First-principles data

## YLaSi2O7 (C2/m), C2 atomic arrangement with 67% mixed pairs
SevenNet-l3i5 (machine-learned potential) results
G_Hill: 38.45 GPa
Young's modulus (Voigt–Reuss–Hill average): 104.2 GPa
highest Γ-point phonon frequency of the simulation cell: 1005 cm⁻¹
relative energy vs. the C2 ordering with 100% heteroatomic pairs: 1.617 meV per atom
Poisson's ratio from the Hill-averaged bulk and shear moduli: 0.355
longitudinal sound speed in the polycrystalline material: 6.366 km s⁻¹

## In3Ag2Au4 (C2/m)
PET-OMAD-S (machine-learned potential) results
G_Hill: 18.58 GPa
Young's modulus (Voigt–Reuss–Hill average): 52.22 GPa
Poisson's ratio from the Hill-averaged bulk and shear moduli: 0.405
longitudinal sound speed in the polycrystalline material: 2.976 km s⁻¹
shear sound speed (polycrystalline): 1.190 km s⁻¹
θD from elastic constants: 150.5 K

## Ta2Nb3 (I4/mmm), on the lattice of Ta2Mo3
PET-OMat-S (machine-learned potential) results
G_Hill: 27.81 GPa
Young's modulus (Voigt–Reuss–Hill average): 80.53 GPa
elastic modulus C11: 326.1 GPa
elastic modulus C12: 224.7 GPa
elastic modulus C13: 224.1 GPa
elastic modulus C33: 325.7 GPa

## Fe3Sr2O5 (Immm)
MACE-MPA-0 (machine-learned potential) results
G_Hill: 39.98 GPa
Young's modulus (Voigt–Reuss–Hill average): 105.1 GPa
Poisson's ratio from the Hill-averaged bulk and shear moduli: 0.314
longitudinal sound speed in the polycrystalline material: 5.348 km s⁻¹
shear sound speed (polycrystalline): 2.784 km s⁻¹
θD from elastic constants: 388.5 K

## Cd2GeO4 (Pbam)
SevenNet-l3i5 (machine-learned potential) results
G_Hill: 49.24 GPa
Young's modulus (Voigt–Reuss–Hill average): 133.3 GPa
Poisson's ratio from the Hill-averaged bulk and shear moduli: 0.354
longitudinal sound speed in the polycrystalline material: 5.538 km s⁻¹
shear sound speed (polycrystalline): 2.635 km s⁻¹
θD from elastic constants: 384.5 K

## InAgSe2 (Fd-3m)
PET-MAD-S 1.6 (machine-learned potential) results
G_Hill: 23.44 GPa
Young's modulus (Voigt–Reuss–Hill average): 62.77 GPa
highest Γ-point phonon frequency of the simulation cell: 179.3 cm⁻¹
relative energy E_rel (reference: R-3m ordering): 1.925 meV per atom
Poisson's ratio from the Hill-averaged bulk and shear moduli: 0.339
longitudinal sound speed in the polycrystalline material: 3.691 km s⁻¹
expt.: InAgSe2 (tetragonal chalcopyrite, I-42d): longitudinal speed of sound = 3.296 km/s (ceramic, ultrasonic resonance interference)

## PtPd7Mo (Imm2)
EAM (force field) results
G_Hill: 45.47 GPa
Young's modulus (Voigt–Reuss–Hill average): 125.5 GPa
Poisson's ratio from the Hill-averaged bulk and shear moduli: 0.381
longitudinal sound speed in the polycrystalline material: 4.298 km s⁻¹
shear sound speed (polycrystalline): 1.888 km s⁻¹
θD from elastic constants: 257.4 K

## CoMn4Nb (F-43m)
r2SCAN meta-GGA results
remark: doubtful
G_Hill: 79.72 GPa
Young's modulus (Voigt–Reuss–Hill average): 206.5 GPa
elastic modulus C11: 281.8 GPa
elastic modulus C12: 111.1 GPa
elastic modulus C44: 76.15 GPa
Poisson's ratio from the Hill-averaged bulk and shear moduli: 0.295

## Li3Na2RbP2 (R-3m)
r2SCAN meta-GGA results
G_Hill: 13.48 GPa
Young's modulus (Voigt–Reuss–Hill average): 33.74 GPa
elastic modulus C11: 32.27 GPa
elastic modulus C12: 15.23 GPa
elastic modulus C13: 15.15 GPa

## HgCd4S4Te (Cm)
SevenNet-0+D3(BJ) (machine-learned potential) results
G_Hill: 11.68 GPa
Young's modulus (Voigt–Reuss–Hill average): 32.67 GPa
Poisson's ratio from the Hill-averaged bulk and shear moduli: 0.399
longitudinal sound speed in the polycrystalline material: 3.527 km s⁻¹
shear sound speed (polycrystalline): 1.446 km s⁻¹
θD from elastic constants: 162.6 K

## MoScN2 (R-3m)
PET-OMAD-S (machine-learned potential) results
G_Hill: 158.2 GPa
Young's modulus (Voigt–Reuss–Hill average): 398.4 GPa
elastic modulus C11: 474.2 GPa
elastic modulus C12: 143.1 GPa
elastic modulus C13: 201.4 GPa
elastic modulus C33: 442.0 GPa

## AlFeKH6 (P312)
DFT (PBEsol) results
G_Hill: 21.80 GPa
Young's modulus (Voigt–Reuss–Hill average): 56.88 GPa
elastic modulus C11: 122.2 GPa
elastic modulus C12: 41.81 GPa
elastic modulus C13: 16.70 GPa

## Hg2Cd3SeTe4 (R3m)
Stillinger-Weber (force field) results
G_Hill: 18.93 GPa
Young's modulus (Voigt–Reuss–Hill average): 49.73 GPa
elastic modulus C11: 71.93 GPa
elastic modulus C12: 31.77 GPa
elastic modulus C13: 29.51 GPa
elastic modulus C33: 74.72 GPa

## Co4Zr3Ta (Pmmm)
MACE-MPA-0 (machine-learned potential) results
G_Hill: 26.33 GPa
Young's modulus (Voigt–Reuss–Hill average): 74.05 GPa
Poisson's ratio from the Hill-averaged bulk and shear moduli: 0.406
longitudinal sound speed in the polycrystalline material: 4.288 km s⁻¹
shear sound speed (polycrystalline): 1.702 km s⁻¹
θD from elastic constants: 229.0 K

## NiRb2Cl5 (I4mm)
MACE-MPA-0 (machine-learned potential) results
G_Hill: 7.28 GPa
Young's modulus (Voigt–Reuss–Hill average): 18.40 GPa
elastic modulus C11: 22.92 GPa
elastic modulus C12: 7.69 GPa
elastic modulus C13: 9.07 GPa
elastic modulus C33: 19.58 GPa

## AlCrLa2O6 (P4/mmm), cell parameters taken from Ac2CrAlO6
CHGNet 0.3.0 (machine-learned potential) results
G_Hill: 68.01 GPa
Young's modulus (Voigt–Reuss–Hill average): 177.4 GPa
elastic modulus C11: 249.2 GPa
elastic modulus C12: 97.80 GPa
elastic modulus C13: 108.7 GPa
elastic modulus C33: 231.3 GPa

## SnPt2Ba5 (I4/mcm)
SevenNet-l3i5 (machine-learned potential) results
G_Hill: 10.84 GPa
Young's modulus (Voigt–Reuss–Hill average): 28.87 GPa
elastic modulus C11: 38.67 GPa
elastic modulus C12: 24.68 GPa
elastic modulus C13: 22.49 GPa
elastic modulus C33: 40.48 GPa

## Y4Ag2ZnGa (R-3m)
PET-OMat-S (machine-learned potential) results
G_Hill: 27.61 GPa
Young's modulus (Voigt–Reuss–Hill average): 72.19 GPa
elastic modulus C11: 104.0 GPa
elastic modulus C12: 44.70 GPa
elastic modulus C13: 39.43 GPa
elastic modulus C33: 106.7 GPa

## In3Pt2Nd3 (P-62m)
SevenNet-0 (machine-learned potential) results
G_Hill: 17.73 GPa
Young's modulus (Voigt–Reuss–Hill average): 49.07 GPa
elastic modulus C11: 100.8 GPa
elastic modulus C12: 70.51 GPa
elastic modulus C13: 56.32 GPa
elastic modulus C33: 78.61 GPa

## HfAl2PbO6 (Amm2)
SevenNet-l3i5 (machine-learned potential) results
G_Hill: 67.69 GPa
Young's modulus (Voigt–Reuss–Hill average): 174.9 GPa
Poisson's ratio from the Hill-averaged bulk and shear moduli: 0.292
longitudinal sound speed in the polycrystalline material: 5.457 km s⁻¹
shear sound speed (polycrystalline): 2.958 km s⁻¹
θD from elastic constants: 435.4 K

## Co2Cr2C (R-3m)
MACE-MPA-0 (machine-learned potential) results
G_Hill: 91.60 GPa
Young's modulus (Voigt–Reuss–Hill average): 240.5 GPa
elastic modulus C11: 335.8 GPa
elastic modulus C12: 135.0 GPa
elastic modulus C13: 147.1 GPa
elastic modulus C33: 404.8 GPa

## BaSiF6 (R-3)
PET-MAD-S 1.6 (machine-learned potential) results
G_Hill: 16.75 GPa
Young's modulus (Voigt–Reuss–Hill average): 41.84 GPa
elastic modulus C11: 60.14 GPa
elastic modulus C12: 15.49 GPa
elastic modulus C13: 7.63 GPa
elastic modulus C33: 68.11 GPa

## AlGaMgS3Se (Cm)
MACE-MPA-0 (machine-learned potential) results
G_Hill: 21.08 GPa
Young's modulus (Voigt–Reuss–Hill average): 53.70 GPa
highest Γ-point phonon frequency of the simulation cell: 458.8 cm⁻¹
relative energy E_rel (reference: P1 ordering): 13.80 meV per atom
Poisson's ratio from the Hill-averaged bulk and shear moduli: 0.274
longitudinal sound speed in the polycrystalline material: 4.764 km s⁻¹

## Al4MgSr (F-43m)
MACE-MPA-0 (machine-learned potential) results
G_Hill: 20.38 GPa
Young's modulus (Voigt–Reuss–Hill average): 54.20 GPa
elastic modulus C11: 75.40 GPa
elastic modulus C12: 41.81 GPa
elastic modulus C44: 23.20 GPa
Poisson's ratio from the Hill-averaged bulk and shear moduli: 0.330

## CrMo5 (C2/m)
MACE-MPA-0 (machine-learned potential) results
G_Hill: 108.0 GPa
Young's modulus (Voigt–Reuss–Hill average): 288.6 GPa
Poisson's ratio from the Hill-averaged bulk and shear moduli: 0.337
longitudinal sound speed in the polycrystalline material: 6.705 km s⁻¹
shear sound speed (polycrystalline): 3.328 km s⁻¹
θD from elastic constants: 449.9 K

## Ag3Au2 (P2/m)
SevenNet-l3i5 (machine-learned potential) results
G_Hill: 19.93 GPa
Young's modulus (Voigt–Reuss–Hill average): 56.37 GPa
structural energy difference relative to the R-3m form: 0.09 meV per atom
Poisson's ratio from the Hill-averaged bulk and shear moduli: 0.414
longitudinal sound speed in the polycrystalline material: 3.219 km s⁻¹
shear sound speed (polycrystalline): 1.230 km s⁻¹

## Mo3ReO12 (Im-3m)
PET-OMat-S (machine-learned potential) results
G_Hill: 133.8 GPa
Young's modulus (Voigt–Reuss–Hill average): 328.7 GPa
elastic modulus C11: 519.0 GPa
elastic modulus C12: 42.80 GPa
elastic modulus C44: 89.15 GPa
Poisson's ratio from the Hill-averaged bulk and shear moduli: 0.228

## Zn5PbS4Te2 (R3)
SevenNet-l3i5 (machine-learned potential) results
G_Hill: 15.91 GPa
Young's modulus (Voigt–Reuss–Hill average): 43.08 GPa
elastic modulus C11: 73.40 GPa
elastic modulus C12: 42.75 GPa
elastic modulus C13: 33.41 GPa
elastic modulus C33: 75.99 GPa

## Rh3SnTa12 (Fm-3)
PET-OMat-S (machine-learned potential) results
G_Hill: 89.83 GPa
Young's modulus (Voigt–Reuss–Hill average): 234.8 GPa
elastic modulus C11: 395.3 GPa
elastic modulus C12: 106.4 GPa
elastic modulus C44: 64.72 GPa
Poisson's ratio from the Hill-averaged bulk and shear moduli: 0.307

## Mo3W3Sn2 (R-3)
SevenNet-l3i5 (machine-learned potential) results
G_Hill: 60.56 GPa
Young's modulus (Voigt–Reuss–Hill average): 165.3 GPa
elastic modulus C11: 279.9 GPa
elastic modulus C12: 155.9 GPa
elastic modulus C13: 174.7 GPa
elastic modulus C33: 262.8 GPa

## Sc4CuZnGa2 (R-3m)
PET-OMat-S (machine-learned potential) results
G_Hill: 40.18 GPa
Young's modulus (Voigt–Reuss–Hill average): 103.5 GPa
elastic modulus C11: 155.3 GPa
elastic modulus C12: 53.20 GPa
elastic modulus C13: 35.24 GPa
elastic modulus C33: 173.6 GPa

## Ce2S2Te (P-3m1), cell parameters taken from Lu2S2Te
PET-OMat-S (machine-learned potential) results
G_Hill: 26.67 GPa
Young's modulus (Voigt–Reuss–Hill average): 70.89 GPa
elastic modulus C11: 94.10 GPa
elastic modulus C12: 61.84 GPa
elastic modulus C13: 51.80 GPa
elastic modulus C33: 102.3 GPa